PET-OMat-S (machine-learned potential) predicts that Mo1 Ni2 W1 (space group Pmm2) (-0.8% isotropic strain within the (100) plane) has a cell volume per atom of 13.1 A^3/atom.
SevenNet-0+D3(BJ) (machine-learned potential) gives AlB3N4 (space group Imm2) (at 2 GPa) a cell volume per atom of 9.2 A^3/atom.
DFT (PBE) gives Co2 Pd1 Pt1 (space group Pmmm) ((010)-layered antiferromagnetic order) a cell volume per atom of 13.4 A^3/atom.
PET-OMat-S (machine-learned potential) predicts that As7 Ni12 Y2 (space group P-6) (-1% isotropic strain within the (0001) plane) has a cell volume per atom of 13.7 A^3/atom.
PET-OMat-S (machine-learned potential) gives Al6 Co2 Rh1 Ru3 (space group Cmmm) (-0.8% isotropic strain within the (001) plane) a cell volume per atom of 12.8 A^3/atom.
Experiment gives AgMg (Pm-3m) a volume of 17.64 Å³/atom (diffraction). r2SCAN meta-GGA gives B2 AgMg a cell volume per atom of 18.0 A^3/atom.
rev-vdW-DF2 predicts that SnGeTe2 (space group P21/m) has a cell volume per atom of 30.1 A^3/atom.
DFT (PBEsol) gives Ga1 In1 Mg1 O4 (space group R3m) ([0001] axis strained uniaxially by +1%) a cell volume per atom of 11.7 A^3/atom.